DFT results

With PBE, we obtain for indium aluminum phosphide (In6AlP7) [R3m] a volume of 25.6 Å³ per atom. With PBE+U, we obtain for barium strontium nickel fluoride (BaSr3Ni4F16) [Cm] a volume of 14.3 Å³ per atom. Calculations on tantalum niobium nitride (TaNbN) [Cm] ((001) biaxial strain, ε = +3%) with PBEsol yield a volume of 13.6 Å³ per atom. With MS2, we obtain for NbC [F-43m] a volume of 14.0 Å³ per atom. As measured, NbC (Fm-3m) has a volume of 11.16 Å³/atom (diffraction).